Simulation summary

Nb2MgC (No. 160); DFT-r2SCAN; mean atomic volume: 16.0 A^3/atom
CuTaSi (No. 194); DFT-PBEsol; mean atomic volume: 13.9 A^3/atom
HgZn2Se2Te (No. 8); DFT-PBEsol; mean atomic volume: 26.2 A^3/atom
NiCuO2 (No. 47); PET-OMat-S (machine-learned potential); mean atomic volume: 10.8 A^3/atom
Ni3Fe4Pt (No. 5), +1.5% uniaxial strain along [100]; DFT-PBEsol; mean atomic volume: 11.6 A^3/atom
NiPtPd2Si4 (No. 38); DFT-r2SCAN; mean atomic volume: 13.6 A^3/atom
SnO (No. 64), at 4 GPa; PET-OMat-S+D3(BJ) (machine-learned potential); mean atomic volume: 15.5 A^3/atom; vs experimental value: SnO (P4/nmm) at ambient pressure: volume 17.46 Å³/atom (diffraction)
MgBa2As2 (No. 36); DFT-PBEsol; mean atomic volume: 31.6 A^3/atom